crystal  space group  system  observed  method  volume [Å³ per atom]
Cd4SnSiO8  P2/m  at 1.5 GPa  -  LAK  12.1
Ni2FeS4  C2/m  -  Ni2FeS4 (Fd-3m): volume = 15.14 Å³/atom (diffraction)  SevenNet-l3i5 (machine-learned potential)  13.9